Relaxed structures from a DFT study of Cu on C's site in C (Fd-3m)

They can include metastable forms and reference structures, such as a clean host or a free molecule. Learned potentials proposed many of the starting structures, and made any amorphous part.

A periodic cell (C127Cu, charge -3), relaxed in DD-RSH-CAM with forces of up to 0.20 eV/Å left:
128
Lattice="7.1195 -7.1195 0 7.1195 0 7.1195 0 -7.1195 7.1195" pbc="T T T"
C 4.875 -3.985 1.322
C 3.132 -2.242 1.323
C 6.532 -5.642 1.477
C 1.478 -0.588 1.478
C 7.593 -8.468 2.237
C 5.767 -6.643 2.241
C 3.998 -4.892 2.226
C 2.223 -3.117 2.226
C 6.681 -7.558 3.107
C 4.876 -5.795 3.133
C 8.452 -5.787 3.108
C 3.111 -4.007 3.111
C 6.686 -3.985 3.132
C 1.323 -2.242 3.132
C 4.896 -2.221 3.111
C 3.132 -0.433 3.132
C 7.575 -10.234 4.004
C 9.343 -8.456 4.007
C 5.789 -8.448 4.001
C 4.003 -6.666 4.003
C 7.563 -6.672 4
C 2.224 -4.893 4.001
C 5.78 -4.892 4.008
C 4.001 -3.114 4.004
C 6.677 -9.345 4.891
C 4.894 -7.564 4.892
C 8.454 -7.563 4.893
C 3.132 -5.796 4.876
C 6.674 -5.784 4.895
C 10.237 -5.785 4.892
C 1.324 -3.986 4.876
C 4.897 -4.007 4.896
C 8.457 -4.003 4.893
C 3.111 -2.222 4.897
C 6.686 -2.243 4.874
C 4.875 -0.433 4.875
C 7.593 -12 5.771
C 5.79 -10.236 5.788
C 9.343 -10.231 5.783
C 7.563 -8.454 5.783
C 11.118 -8.456 5.782
C 4.002 -8.449 5.789
C 5.782 -6.673 5.784
C 9.343 -6.674 5.783
C 2.239 -6.644 5.767
C 4.005 -4.893 5.781
C 7.563 -4.894 5.783
C 5.781 -3.118 5.781
C 1.478 -5.641 6.53
C 6.532 -0.586 6.531
C 6.679 -11.131 6.68
C 4.895 -9.346 6.673
C 8.454 -9.343 6.674
C 3.11 -7.56 6.677
C 6.674 -7.564 6.673
C 10.234 -7.563 6.674
C 4.894 -5.784 6.674
C 8.455 -5.783 6.673
C 12.021 -5.789 6.679
C 3.133 -3.987 6.685
C 6.674 -4.005 6.674
C 10.237 -4.004 6.674
C 4.876 -2.244 6.685
C 8.451 -2.219 6.676
C 9.36 -11.995 7.532
C 12.885 -8.471 7.532
Cu 7.571 -13.794 7.563
C 5.766 -11.997 7.595
C 4.002 -10.234 7.571
C 7.563 -10.238 7.564
C 11.121 -10.233 7.556
C 2.241 -8.471 7.594
C 5.783 -8.454 7.564
C 9.344 -8.454 7.564
C 4 -6.675 7.564
C 7.563 -6.674 7.564
C 11.127 -6.674 7.564
C 5.783 -4.894 7.564
C 9.343 -4.894 7.564
C 7.563 -3.111 7.562
C 12.022 -7.559 8.448
C 3.11 -5.787 8.449
C 6.679 -2.218 8.447
C 8.451 -11.128 8.452
C 6.675 -9.344 8.453
C 10.237 -9.344 8.454
C 4.895 -7.564 8.453
C 8.456 -7.564 8.454
C 6.675 -5.784 8.455
C 10.234 -5.784 8.453
C 4.894 -4.003 8.453
C 8.454 -4.004 8.453
C 11.121 -12.018 9.339
C 5.78 -10.23 9.345
C 9.339 -10.236 9.339
C 12.908 -10.231 9.338
C 4.005 -8.455 9.345
C 7.563 -8.454 9.343
C 11.127 -8.448 9.339
C 5.783 -6.675 9.345
C 9.344 -6.674 9.344
C 7.563 -4.894 9.344
C 9.36 -13.824 9.359
C 7.53 -11.994 9.364
C 10.234 -11.126 10.232
C 8.456 -9.345 10.235
C 12.018 -9.342 10.231
C 6.675 -7.564 10.233
C 10.237 -7.564 10.235
C 4.894 -5.784 10.235
C 8.454 -5.785 10.233
C 6.676 -4.002 10.235
C 11.122 -13.802 11.124
C 9.339 -12.019 11.121
C 12.909 -12.018 11.127
C 7.559 -10.234 11.123
C 11.124 -10.234 11.123
C 5.78 -8.455 11.119
C 9.339 -8.45 11.126
C 7.563 -6.675 11.127
C 12.018 -11.126 12.016
C 10.234 -9.342 12.015
C 8.451 -7.562 12.018
C 6.68 -5.79 12.021
C 12.886 -13.824 12.887
C 11.126 -12.019 12.908
C 9.34 -10.231 12.908
C 7.53 -8.474 12.883

A periodic cell (C127Cu, charge +3), relaxed in DD-RSH-CAM:
128
Lattice="7.1195 -7.1195 0 7.1195 0 7.1195 0 -7.1195 7.1195" pbc="T T T"
C 4.87 -3.979 1.353
C 3.137 -2.247 1.355
C 6.511 -5.611 1.508
C 1.501 -0.605 1.494
C 7.566 -8.468 2.239
C 5.771 -6.674 2.242
C 3.997 -4.892 2.228
C 2.225 -3.12 2.228
C 6.681 -7.56 3.128
C 4.87 -5.769 3.141
C 8.453 -5.787 3.13
C 3.113 -4.004 3.116
C 6.652 -3.979 3.14
C 1.345 -2.247 3.137
C 4.893 -2.224 3.115
C 3.136 -0.463 3.137
C 7.56 -10.234 4.005
C 5.784 -8.456 4.006
C 9.344 -8.457 4.01
C 4.002 -6.683 4.006
C 7.564 -6.674 4.012
C 2.224 -4.892 3.999
C 5.781 -4.893 4.013
C 4.004 -3.115 4.005
C 6.677 -9.342 4.897
C 4.899 -7.564 4.897
C 8.456 -7.564 4.9
C 3.136 -5.766 4.872
C 6.675 -5.784 4.9
C 10.233 -5.786 4.897
C 1.345 -3.982 4.872
C 4.893 -4.005 4.895
C 8.456 -4.008 4.898
C 3.113 -2.226 4.894
C 6.652 -2.249 4.869
C 4.87 -0.461 4.87
C 7.567 -12 5.771
C 5.784 -10.232 5.783
C 9.343 -10.228 5.782
C 4.007 -8.455 5.783
C 7.564 -8.452 5.786
C 11.116 -8.457 5.782
C 2.238 -6.68 5.774
C 5.786 -6.675 5.786
C 9.342 -6.674 5.787
C 4.011 -4.894 5.784
C 7.564 -4.896 5.787
C 5.781 -3.123 5.783
C 1.501 -5.625 6.516
C 6.512 -0.618 6.501
C 6.681 -11.111 6.678
C 4.899 -9.341 6.675
C 8.455 -9.338 6.675
C 3.129 -7.561 6.678
C 6.677 -7.563 6.676
C 10.231 -7.564 6.674
C 4.902 -5.784 6.675
C 8.454 -5.785 6.676
C 12.003 -5.789 6.679
C 3.137 -3.982 6.654
C 6.675 -4.01 6.675
C 10.233 -4.007 6.675
C 4.87 -2.25 6.657
C 8.453 -2.24 6.677
Cu 7.541 -13.794 7.565
C 5.772 -11.997 7.562
C 9.357 -12.004 7.572
C 4.003 -10.232 7.555
C 7.565 -10.227 7.564
C 11.122 -10.235 7.575
C 2.237 -8.464 7.557
C 5.786 -8.453 7.564
C 9.343 -8.453 7.564
C 12.892 -8.47 7.566
C 4.013 -6.674 7.564
C 7.564 -6.675 7.565
C 11.118 -6.675 7.565
C 5.786 -4.896 7.565
C 9.343 -4.896 7.565
C 7.564 -3.122 7.564
C 12.004 -7.559 8.45
C 8.452 -11.11 8.451
C 6.676 -9.339 8.454
C 10.233 -9.341 8.454
C 4.9 -7.564 8.454
C 8.455 -7.563 8.453
C 3.129 -5.788 8.451
C 6.677 -5.786 8.453
C 10.23 -5.784 8.455
C 4.899 -4.006 8.454
C 8.456 -4.009 8.454
C 6.68 -2.238 8.451
C 11.127 -12.013 9.346
C 5.781 -10.225 9.346
C 9.346 -10.232 9.346
C 12.903 -10.236 9.347
C 4.011 -8.455 9.346
C 7.564 -8.453 9.342
C 11.123 -8.454 9.345
C 5.786 -6.674 9.343
C 9.343 -6.674 9.342
C 7.564 -4.896 9.342
C 9.357 -13.788 9.355
C 7.572 -11.999 9.36
C 10.236 -11.125 10.233
C 8.456 -9.341 10.231
C 12.016 -9.343 10.234
C 6.675 -7.564 10.229
C 10.233 -7.564 10.232
C 4.898 -5.785 10.232
C 8.455 -5.784 10.228
C 6.677 -4.007 10.232
C 11.122 -13.785 11.122
C 9.347 -12.012 11.127
C 12.903 -12.013 11.123
C 7.578 -10.234 11.124
C 11.124 -10.235 11.125
C 5.781 -8.456 11.115
C 9.346 -8.455 11.122
C 7.564 -6.674 11.117
C 12.016 -11.125 12.015
C 10.236 -9.343 12.014
C 8.452 -7.56 12
C 6.681 -5.788 12.001
C 12.89 -13.794 12.887
C 11.123 -12.013 12.903
C 9.347 -10.237 12.902
C 7.572 -8.47 12.889

A periodic cell (C127Cu, charge +1), relaxed in DD-RSH-CAM with forces of up to 0.11 eV/Å left:
128
Lattice="7.1195 -7.1195 0 7.1195 0 7.1195 0 -7.1195 7.1195" pbc="T T T"
C 4.888 -3.997 1.34
C 3.129 -2.244 1.348
C 6.564 -5.691 1.459
C 1.421 -0.634 1.561
C 5.781 -6.679 2.244
C 4.007 -4.897 2.224
C 2.224 -3.125 2.232
C 7.569 -8.514 2.296
C 6.675 -7.576 3.141
C 4.886 -5.783 3.13
C 8.456 -5.794 3.136
C 3.12 -4.006 3.11
C 6.666 -3.993 3.131
C 4.896 -2.225 3.114
C 3.136 -0.454 3.148
C 1.332 -2.262 3.157
C 7.562 -10.234 4.005
C 5.775 -8.457 4.017
C 9.345 -8.461 4.023
C 4.008 -6.675 3.998
C 7.56 -6.679 4.02
C 2.226 -4.887 3.987
C 5.785 -4.895 4.012
C 4.007 -3.115 4.005
C 6.671 -9.345 4.9
C 4.888 -7.564 4.901
C 8.454 -7.567 4.906
C 3.136 -5.776 4.862
C 6.673 -5.786 4.904
C 10.237 -5.785 4.902
C 1.332 -3.967 4.852
C 4.897 -4.003 4.895
C 8.456 -4.006 4.901
C 3.12 -2.223 4.899
C 6.666 -2.235 4.878
C 4.885 -0.446 4.88
C 7.569 -11.954 5.713
C 2.235 -6.647 5.736
C 5.777 -10.231 5.787
C 9.344 -10.224 5.777
C 3.989 -8.451 5.789
C 7.559 -8.454 5.79
C 11.126 -8.451 5.786
C 5.777 -6.674 5.789
C 9.343 -6.675 5.789
C 4.008 -4.891 5.778
C 7.562 -4.895 5.79
C 5.786 -3.116 5.785
C 1.421 -5.595 6.449
C 6.564 -0.538 6.551
C 6.681 -11.114 6.665
C 4.888 -9.341 6.676
C 8.456 -9.34 6.673
C 3.098 -7.551 6.681
C 6.671 -7.563 6.677
C 10.236 -7.563 6.676
C 4.889 -5.784 6.676
C 8.455 -5.785 6.677
C 12.014 -5.789 6.676
C 3.129 -3.985 6.662
C 6.673 -4.007 6.678
C 10.234 -4.006 6.677
C 4.888 -2.233 6.669
C 8.451 -2.23 6.684
C 9.341 -11.991 7.541
Cu 7.766 -13.794 7.564
C 5.79 -12.017 7.56
C 4.006 -10.239 7.564
C 7.56 -10.229 7.56
C 11.125 -10.229 7.565
C 2.222 -8.476 7.589
C 5.778 -8.453 7.564
C 9.344 -8.453 7.564
C 12.91 -8.452 7.568
C 3.992 -6.675 7.565
C 7.56 -6.674 7.564
C 11.126 -6.675 7.566
C 5.777 -4.896 7.564
C 9.342 -4.895 7.565
C 7.56 -3.119 7.568
C 8.45 -11.118 8.445
C 3.098 -5.797 8.447
C 6.673 -9.342 8.452
C 10.234 -9.343 8.452
C 4.89 -7.565 8.454
C 8.454 -7.563 8.451
C 12.016 -7.561 8.454
C 6.67 -5.785 8.452
C 10.236 -5.785 8.452
C 4.888 -4.008 8.453
C 8.454 -4.009 8.456
C 6.68 -2.235 8.465
C 11.108 -12.018 9.34
C 5.785 -10.233 9.344
C 9.341 -10.234 9.341
C 12.896 -10.238 9.343
C 7.563 -8.453 9.339
C 11.124 -8.454 9.342
C 5.778 -6.674 9.34
C 9.344 -6.674 9.339
C 7.559 -4.895 9.34
C 9.355 -13.821 9.393
C 7.575 -12.014 9.357
C 4.008 -8.457 9.351
C 10.228 -11.126 10.234
C 8.454 -9.343 10.228
C 12.011 -9.345 10.236
C 6.673 -7.563 10.225
C 10.236 -7.563 10.228
C 4.888 -5.785 10.228
C 8.456 -5.782 10.223
C 6.671 -4.004 10.23
C 11.126 -13.792 11.131
C 9.343 -12.016 11.132
C 12.895 -12.012 11.113
C 7.574 -10.235 11.125
C 11.117 -10.233 11.124
C 5.784 -8.453 11.118
C 9.342 -8.453 11.116
C 7.561 -6.67 11.109
C 12.012 -11.122 12.012
C 10.227 -9.342 12.015
C 8.456 -7.556 11.993
C 6.676 -5.774 11.988
C 12.9 -13.788 12.885
C 11.125 -12.013 12.906
C 9.341 -10.234 12.908
C 7.575 -8.454 12.892

A periodic cell (C127Cu, charge +1), relaxed in DD-RSH-CAM with forces of up to 0.12 eV/Å left:
128
Lattice="7.1195 -7.1195 0 7.1195 0 7.1195 0 -7.1195 7.1195" pbc="T T T"
C 4.876 -3.99 1.338
C 3.136 -2.245 1.342
C 6.519 -5.675 1.457
C 1.486 -0.611 1.514
C 5.759 -6.675 2.245
C 3.998 -4.895 2.226
C 2.226 -3.122 2.229
C 7.578 -8.484 2.26
C 6.678 -7.567 3.126
C 4.875 -5.783 3.133
C 8.455 -5.793 3.124
C 3.115 -4.005 3.113
C 6.662 -3.994 3.127
C 1.335 -2.249 3.142
C 4.897 -2.226 3.115
C 3.139 -0.449 3.14
C 7.566 -10.234 4.005
C 5.781 -8.455 4.008
C 9.346 -8.458 4.015
C 4.005 -6.676 4.002
C 7.562 -6.677 4.011
C 2.227 -4.891 3.994
C 5.782 -4.896 4.009
C 4.005 -3.114 4.005
C 6.676 -9.345 4.896
C 4.895 -7.564 4.896
C 8.455 -7.566 4.9
C 3.139 -5.779 4.87
C 6.675 -5.785 4.898
C 10.232 -5.785 4.896
C 1.336 -3.98 4.868
C 4.897 -4.003 4.894
C 8.454 -4.005 4.897
C 3.115 -2.223 4.896
C 6.662 -2.235 4.883
C 4.875 -0.446 4.877
C 7.577 -11.983 5.75
C 5.782 -10.234 5.784
C 9.345 -10.226 5.781
C 4.002 -8.453 5.786
C 7.562 -8.454 5.786
C 11.118 -8.454 5.784
C 2.252 -6.661 5.752
C 5.784 -6.675 5.786
C 9.34 -6.674 5.786
C 4.014 -4.891 5.78
C 7.563 -4.894 5.786
C 5.782 -3.117 5.786
C 1.486 -5.618 6.495
C 6.519 -0.554 6.553
C 6.679 -11.12 6.673
C 4.896 -9.344 6.675
C 8.455 -9.342 6.674
C 3.12 -7.558 6.679
C 6.675 -7.564 6.675
C 10.229 -7.564 6.675
C 4.899 -5.783 6.674
C 8.453 -5.784 6.675
C 12 -5.785 6.674
C 3.136 -3.985 6.668
C 6.675 -4.005 6.676
C 10.232 -4.005 6.675
C 4.876 -2.239 6.671
C 8.454 -2.228 6.684
Cu 7.631 -13.794 7.565
C 5.764 -12.003 7.565
C 9.366 -11.991 7.551
C 4.005 -10.237 7.563
C 7.562 -10.232 7.562
C 11.124 -10.231 7.565
C 2.247 -8.477 7.577
C 5.784 -8.455 7.564
C 9.34 -8.454 7.565
C 12.884 -8.465 7.564
C 4.009 -6.674 7.565
C 7.562 -6.674 7.564
C 11.115 -6.674 7.564
C 5.784 -4.894 7.565
C 9.34 -4.894 7.564
C 7.562 -3.116 7.567
C 8.454 -11.121 8.445
C 3.12 -5.79 8.45
C 6.676 -9.343 8.454
C 10.232 -9.344 8.453
C 4.899 -7.565 8.455
C 8.453 -7.564 8.453
C 12 -7.563 8.454
C 6.675 -5.784 8.454
C 10.229 -5.784 8.454
C 4.895 -4.005 8.454
C 8.455 -4.007 8.456
C 6.68 -2.229 8.457
C 7.569 -12.017 9.346
C 11.122 -12.015 9.343
C 5.782 -10.232 9.343
C 9.342 -10.235 9.343
C 12.901 -10.234 9.344
C 4.013 -8.457 9.349
C 7.563 -8.454 9.343
C 11.118 -8.456 9.345
C 5.784 -6.673 9.343
C 9.341 -6.675 9.343
C 7.562 -4.894 9.343
C 9.371 -13.808 9.377
C 10.233 -11.126 10.233
C 8.454 -9.344 10.232
C 12.013 -9.344 10.234
C 6.675 -7.564 10.231
C 10.232 -7.564 10.233
C 4.895 -5.784 10.233
C 8.455 -5.783 10.229
C 6.676 -4.004 10.233
C 11.125 -13.792 11.127
C 9.342 -12.014 11.126
C 12.901 -12.012 11.121
C 7.57 -10.234 11.125
C 11.121 -10.234 11.124
C 5.781 -8.452 11.12
C 9.342 -8.454 11.122
C 7.562 -6.672 11.118
C 12.013 -11.124 12.014
C 10.233 -9.342 12.015
C 8.455 -7.555 12.005
C 6.678 -5.782 12.003
C 12.879 -13.793 12.884
C 11.118 -12.012 12.903
C 9.342 -10.233 12.905
C 7.569 -8.451 12.903

A periodic cell (C127Cu, net moment 1 μB), relaxed in DD-RSH-CAM with forces of up to 0.17 eV/Å left:
128
Lattice="7.1195 -7.1195 0 7.1195 0 7.1195 0 -7.1195 7.1195" pbc="T T T"
C 4.879 -3.987 1.331
C 3.13 -2.243 1.333
C 6.548 -5.649 1.469
C 1.453 -0.605 1.496
C 5.766 -6.662 2.245
C 3.999 -4.893 2.224
C 2.223 -3.123 2.227
C 7.577 -8.49 2.262
C 6.677 -7.563 3.123
C 4.879 -5.785 3.13
C 8.451 -5.788 3.123
C 3.114 -4.005 3.11
C 6.674 -3.984 3.133
C 1.328 -2.248 3.139
C 4.894 -2.222 3.112
C 3.13 -0.443 3.135
C 7.563 -10.232 4.003
C 5.781 -8.452 4.006
C 9.343 -8.456 4.013
C 4.003 -6.672 4.001
C 7.56 -6.673 4.01
C 2.223 -4.89 3.993
C 5.78 -4.892 4.01
C 4.002 -3.113 4.003
C 6.672 -9.341 4.895
C 4.891 -7.562 4.895
C 8.454 -7.563 4.899
C 3.132 -5.782 4.87
C 6.672 -5.783 4.898
C 10.235 -5.784 4.895
C 1.33 -3.976 4.865
C 4.895 -4.004 4.894
C 8.454 -4.005 4.895
C 3.114 -2.221 4.895
C 6.674 -2.242 4.875
C 4.88 -0.44 4.877
C 7.572 -11.976 5.744
C 5.781 -10.23 5.784
C 9.342 -10.223 5.779
C 3.997 -8.451 5.786
C 7.56 -8.451 5.785
C 11.119 -8.453 5.783
C 2.236 -6.657 5.755
C 5.78 -6.673 5.785
C 9.342 -6.673 5.785
C 4.006 -4.891 5.78
C 7.562 -4.895 5.785
C 5.781 -3.119 5.782
C 1.465 -5.611 6.493
C 6.556 -0.57 6.539
C 6.675 -11.114 6.673
C 4.892 -9.341 6.674
C 8.453 -9.338 6.673
C 3.11 -7.558 6.68
C 6.672 -7.562 6.674
C 10.234 -7.562 6.674
C 4.892 -5.783 6.673
C 8.454 -5.784 6.674
C 12.014 -5.786 6.676
C 3.131 -3.982 6.67
C 6.672 -4.007 6.674
C 10.234 -4.005 6.674
C 4.881 -2.238 6.674
C 8.451 -2.232 6.678
C 9.353 -11.989 7.547
Cu 7.619 -13.781 7.561
C 5.766 -11.993 7.575
C 4.002 -10.234 7.566
C 7.561 -10.227 7.562
C 11.122 -10.23 7.562
C 2.237 -8.48 7.585
C 5.78 -8.451 7.563
C 9.342 -8.451 7.563
C 12.89 -8.469 7.553
C 3.998 -6.673 7.563
C 7.561 -6.673 7.563
C 11.123 -6.673 7.563
C 5.78 -4.895 7.563
C 9.342 -4.895 7.563
C 7.561 -3.119 7.564
C 8.449 -11.115 8.45
C 12.015 -7.559 8.45
C 3.109 -5.791 8.449
C 6.673 -9.339 8.452
C 10.234 -9.341 8.452
C 4.892 -7.563 8.453
C 8.454 -7.562 8.452
C 6.672 -5.784 8.452
C 10.233 -5.784 8.452
C 4.892 -4.005 8.452
C 8.454 -4.008 8.453
C 6.678 -2.232 8.454
C 11.117 -12.015 9.34
C 5.78 -10.226 9.344
C 9.341 -10.231 9.341
C 12.9 -10.235 9.342
C 4.006 -8.455 9.346
C 7.561 -8.451 9.341
C 11.124 -8.451 9.341
C 5.78 -6.673 9.34
C 9.342 -6.673 9.341
C 7.56 -4.895 9.34
C 9.357 -13.815 9.372
C 7.552 -11.988 9.369
C 10.231 -11.125 10.231
C 8.454 -9.341 10.23
C 12.013 -9.343 10.233
C 6.673 -7.562 10.228
C 10.235 -7.562 10.23
C 4.891 -5.784 10.231
C 8.454 -5.783 10.227
C 6.673 -4.004 10.231
C 11.122 -13.796 11.125
C 9.341 -12.014 11.126
C 12.9 -12.013 11.118
C 7.564 -10.232 11.123
C 11.12 -10.234 11.123
C 5.781 -8.454 11.116
C 9.341 -8.452 11.12
C 7.561 -6.672 11.116
C 12.013 -11.123 12.013
C 10.231 -9.342 12.014
C 8.451 -7.56 12.002
C 6.675 -5.782 12.001
C 12.888 -13.804 12.882
C 11.123 -12.014 12.905
C 9.341 -10.235 12.904
C 7.554 -8.476 12.878

A periodic cell (C127Cu, net moment 3 μB), relaxed in DD-RSH-CAM with forces of up to 0.14 eV/Å left:
128
Lattice="7.1195 -7.1195 0 7.1195 0 7.1195 0 -7.1195 7.1195" pbc="T T T"
C 4.875 -3.984 1.331
C 3.131 -2.241 1.333
C 6.532 -5.638 1.478
C 1.47 -0.582 1.472
C 7.576 -8.478 2.25
C 5.761 -6.66 2.248
C 3.997 -4.892 2.225
C 2.223 -3.12 2.226
C 6.676 -7.562 3.119
C 4.874 -5.785 3.133
C 8.452 -5.786 3.119
C 3.114 -4.005 3.112
C 6.673 -3.984 3.133
C 1.333 -2.244 3.134
C 4.895 -2.222 3.112
C 3.131 -0.442 3.132
C 7.563 -10.233 4.003
C 5.781 -8.451 4.005
C 9.343 -8.455 4.01
C 4.001 -6.671 4.004
C 7.562 -6.673 4.006
C 2.223 -4.891 3.996
C 5.78 -4.892 4.01
C 4.001 -3.113 4.003
C 6.674 -9.343 4.893
C 4.893 -7.562 4.896
C 8.453 -7.563 4.897
C 3.131 -5.784 4.875
C 6.675 -5.783 4.896
C 10.234 -5.784 4.895
C 1.333 -3.983 4.873
C 4.895 -4.004 4.894
C 8.456 -4.004 4.894
C 3.114 -2.221 4.895
C 6.674 -2.243 4.873
C 4.875 -0.44 4.873
C 7.575 -11.986 5.756
C 5.781 -10.23 5.785
C 9.343 -10.226 5.781
C 4 -8.45 5.786
C 7.56 -8.452 5.784
C 11.117 -8.454 5.782
C 2.244 -6.659 5.76
C 5.783 -6.673 5.784
C 9.341 -6.673 5.784
C 4.007 -4.891 5.781
C 7.563 -4.893 5.783
C 5.78 -3.119 5.782
C 1.471 -5.642 6.532
C 6.532 -0.588 6.527
C 6.676 -11.116 6.674
C 4.893 -9.34 6.674
C 8.454 -9.339 6.672
C 3.115 -7.559 6.677
C 6.674 -7.562 6.674
C 10.232 -7.562 6.673
C 4.896 -5.783 6.673
C 8.454 -5.783 6.673
C 12.012 -5.786 6.676
C 3.13 -3.986 6.674
C 6.675 -4.006 6.673
C 10.234 -4.005 6.674
C 4.875 -2.243 6.676
C 8.453 -2.229 6.675
C 9.363 -11.99 7.55
Cu 7.557 -13.793 7.563
C 5.761 -11.988 7.575
C 4.001 -10.232 7.565
C 7.562 -10.229 7.562
C 11.12 -10.234 7.561
C 2.244 -8.475 7.577
C 5.783 -8.452 7.563
C 9.341 -8.451 7.562
C 12.881 -8.477 7.55
C 4.005 -6.673 7.563
C 7.562 -6.672 7.563
C 11.12 -6.673 7.563
C 5.783 -4.894 7.562
C 9.341 -4.894 7.563
C 7.562 -3.116 7.563
C 12.012 -7.559 8.45
C 3.116 -5.787 8.449
C 8.452 -11.116 8.45
C 6.674 -9.339 8.453
C 10.234 -9.34 8.452
C 4.896 -7.563 8.453
C 8.454 -7.562 8.452
C 6.674 -5.783 8.452
C 10.232 -5.783 8.453
C 4.893 -4.006 8.452
C 8.453 -4.006 8.453
C 6.677 -2.228 8.452
C 11.119 -12.015 9.34
C 5.78 -10.226 9.344
C 9.343 -10.231 9.341
C 12.901 -10.234 9.341
C 4.007 -8.455 9.345
C 7.563 -8.452 9.342
C 11.124 -8.451 9.341
C 5.783 -6.673 9.342
C 9.341 -6.672 9.341
C 7.56 -4.893 9.342
C 9.363 -13.807 9.366
C 7.553 -11.988 9.368
C 10.234 -11.123 10.232
C 8.455 -9.342 10.232
C 12.015 -9.342 10.232
C 6.675 -7.563 10.229
C 10.235 -7.562 10.23
C 4.893 -5.784 10.23
C 8.454 -5.782 10.229
C 6.673 -4.003 10.232
C 11.121 -13.794 11.122
C 9.343 -12.014 11.124
C 12.9 -12.014 11.12
C 7.564 -10.233 11.123
C 11.122 -10.232 11.123
C 5.78 -8.454 11.116
C 9.343 -8.451 11.12
C 7.562 -6.672 11.119
C 12.015 -11.123 12.013
C 10.233 -9.342 12.013
C 8.452 -7.56 12.005
C 6.676 -5.784 12.006
C 12.88 -13.804 12.877
C 11.123 -12.014 12.904
C 9.343 -10.234 12.904
C 7.553 -8.477 12.877
